Computed values

MoRu [R-3m] by PET-MAD-S 1.6 (machine-learned potential) → atomic volume 15 Å³/atom
Ge4Si3Sn [Amm2] by DFT-HSE06 → theoretical direct band gap 0.724 eV
EuMg2Sb2 [P-3m1] by DFT-PBE → maximum spin magnetic moment on a single atom 6.622 μ_B
AuKTe5 [Ibam] by DFT-PBE → effective mass of electrons 0.35 m_0
AuGaTe2 [P3m1], (0001)-plane biaxial strain: -1% by DFT (LDA) → theoretical E_gap 0.0 eV
SSbZn [Pnma] by PET-OMat-S (machine-learned potential) → polycrystalline shear modulus in the Voigt-Reuss-Hill approximation 11.29 GPa, Young's modulus (Voigt–Reuss–Hill average) 30.23 GPa, νH 0.339, polycrystalline P-wave velocity 3.164 km/s, polycrystalline transverse sound velocity 1.561 km/s, Debye temperature ΘD from the average sound velocity 175.7 K
C2GaTi4Zn [P-6m2] by vdW-DF2 → ΔEf -0.7 eV/atom
Cd2LiPt [Fm-3m] by DFT-r2SCAN → atomic volume 17 Å³/atom
GeSi [R-3m], -1.5% (11-20) biaxial strain, out-of-plane dimension fixed by DFT (LDA) (remark: without LO-TO splitting) → ω_max(Γ) 499 cm^-1 [measured: Si0.5Ge0.5 (diamond-type random alloy, Fd-3m): highest zone-centre phonon 490 cm⁻¹ (film, 300 K, Raman scattering)]
COZr2 [Fd-3m] by SevenNet-0 (machine-learned potential) → atomic volume 13 Å³/atom
HfTiSi4 [F222] by DFT-PBE → D(E) averaged from about 0.2 eV below to about 0.2 eV above EF 0.352 states/eV per atom
W3MoSSe7 [P3m1], +1% biaxial strain in the (0001) plane by rev-vdW-DF2 → a-axis length 3.318 Å, c lattice constant 25.87 Å, theoretical density 8.299 g cm⁻³, mean distance to the closest neighbouring atom 2.530 Å, shortest S–neighbor distance in the first coordination shell 2.442 Å, longest S bond length in the first coordination shell 2.442 Å
As2CoNi [P-3m1], under uniaxial strain of -0.8% in the [11-20] direction by PET-MAD-S 1.6 (machine-learned potential) → lowest optical-branch frequency at the BZ center (negative for an imaginary mode) 122.4 cm^-1
Ge2PbTe5Zr [P3m1] by rev-vdW-DF2 → theoretical density 6.579 g cm⁻³, mean distance to the closest neighbouring atom 2.891 Å, a-axis length 4.126 Å, c lattice constant 18.52 Å, mean distance between the zirconium site and the 6 closest atoms 2.947 Å
Se2V [P-3m1], fixed HfSe2 cell by DFT-r2SCAN → theoretical E_gap 0.0 eV
Li16N8Nb2O [R-3], (11-20)-plane biaxial strain: +1.5% by DFT-PBE → perpendicular strain ε⊥ along the (11-20) normal -0.851 %
O3PbSn [P4mm] by r2SCANh → theoretical direct band gap 3.501 eV [measured: O3PbSn (Fd-3m): band gap 2.8 eV (powder, UV-vis diffuse reflectance)]
PbSrTiZrO6 [F-43m] by DFT-PBEsol (remark: without LO-TO splitting) → ω_max(Γ) 832 cm^-1
Se2Zr [P42/nmc] by DFT-PBEsol (remark: doubtful: the result may have an error that comes from the set-up or the analysis) → effective mass of electrons 0.16 m_0
Ge3Si3V10 [P-62m] by DFT-PBEsol → atomic volume 13 Å³/atom
rock-salt ScN [Fm-3m] by MS2 → ΔEf -2.1 eV/atom [measured: formation enthalpy -75 kcal/mol, or -1.63 eV/atom (298 K)]
Ag5CuSn6 [P-3m1], (0001)-plane biaxial strain: -0.5% by CHGNet 0.3.0 (machine-learned potential) → atomic volume 23 Å³/atom
Cu7Ni [Fm-3m], (001)-plane biaxial strain: -1.6% by GFN1-xTB (tight binding) → atomic volume 14 Å³/atom
CS2Ti2 [I4/mmm], shear strain of +3.38% between the [110] and [001] directions by DFT (LDA) → D(E) averaged from about 0.2 eV below to about 0.2 eV above EF 0.330 states/eV per atom
Ga6KNa3 [I4mm], (001)-plane biaxial strain: +3% by DFT (LDA) → perpendicular strain ε⊥ along the (001) normal -1.007 %
GdN [Fm-3m], at a pressure of 8 GPa by DFT-PBE → theoretical E_gap 0.0 eV [measured: GdN (Fm-3m): band gap 0.95 eV (film, 95 nm, optical absorption)]
Nb2WVO8 [Cmm2], -1.5% biaxial strain in the (001) plane by HSEsol → maximum spin magnetic moment on a single atom 2.058 μ_B
Pt2SeTe3 [Pm] by PET-MAD-S 1.6 (machine-learned potential) → atomic volume 26 Å³/atom
Co2NiP2Pd [P-62m] by DFT-PBE → ΔEf -0.4 eV/atom
BiTi3 [P63/mmc] by SCAN → theoretical E_gap 0.0 eV [measured: BiTi3 (phase not stated): band gap 0 eV (a metal, no gap)]
CoNiRuSi6 [P3m1], (0001)-plane biaxial strain: +1% by DFT-PBE → D(E) averaged from about 0.2 eV below to about 0.2 eV above EF 0.367 states/eV per atom
TaW6 [C2/m], -3.6% (001) biaxial strain, out-of-plane dimension fixed by DFT-PBEsol → theoretical E_gap 0.0 eV